When BaAl₄ (I4/mmm) (under 6 GPa) is calculated with optB86b-vdW, the density of electronic states g(E) within roughly 0.2 eV on either side of the Fermi level is 0.250 states/eV per atom.

We ran PBEsol on VNiSi (F4̄3m) and found that its lowest zone-center optical phonon frequency (negative if imaginary) is 281.9 cm⁻¹.

When Ca₂SnGeF₈ (P4mm) (under 4 GPa) is calculated with HSE06, the calculated bandgap energy is 4.48 eV.

When GaAlB2N4 (Amm2) (+2% uniaxial strain along [100], other dimensions held) is calculated with vdW-DF-cx, the calculated bandgap energy is 3.11 eV.

When TlInP₂ (R3m) (biaxial ε∥ = +2%, (112̄0) plane) is calculated with MACE-MPA-0+D3(BJ) (machine-learned potential) (remark: without LO-TO splitting), the maximum zone-center phonon frequency (no LO-TO splitting) is 312 cm⁻¹.

When BN (P6̄m2) is calculated with LDA, the mean atomic volume is 8.7 Å³/atom. As measured, BN (F-43m) has a volume of 5.91 Å³/atom (diffraction).

When TiPtTe₄ (P2/m) (under 4 GPa) is calculated with vdW-DF2, the magnetic moment is 0.04 μ_B/atom.

We ran PBE on In₃Ga₂P₂As₃ (R3m) and found that its E_f is -0.25 eV/atom.

When LiNbS₃ (R3̄) (+1.5% [11̄00] uniaxial strain, lateral dimensions fixed) is calculated with PBEsol, the calculated bandgap energy is 0.93 eV.

We ran PBEsol on RuAl₂ (I4/mmm) (biaxial ε∥ = +0.5%, (001) plane) and found that its lowest zone-center optical phonon frequency (negative if imaginary) is 250.6 cm⁻¹.

We ran r²SCAN+rVV10 on trigonal Ge₂Bi₂Te₅ (biaxial ε∥ = -1.5%, (0001) plane) and found that its calculated bandgap energy is 0.71 eV.

We ran PBE on GaIn₂Sb₃ (P3m1) and found that its calculated bandgap energy is 0.00 eV.

When InAlO₃ (R32) (biaxial ε∥ = +1%, (101̄0) plane) is calculated with SevenNet-l3i5+D3(BJ) (machine-learned potential), the energy relative to the unstrained structure is 1.992 meV per atom and the average in-plane stress (σxx + σyy)/2 (tensile > 0) is 2.986 GPa.

We ran revPBE on a 2D sheet of WS₂ and found that its calculated lowest direct bandgap is 1.802 eV.

When Ba₂H₃NO₆ (P6̄2m) (biaxially strained by +3.6% in the (0001) plane, cell otherwise fixed) is calculated with WC, the calculated lowest direct bandgap is 2.846 eV.

When B₆N₅As (Cm) (under 12 GPa) is calculated with r²SCAN, the mean atomic volume is 6.8 Å³/atom.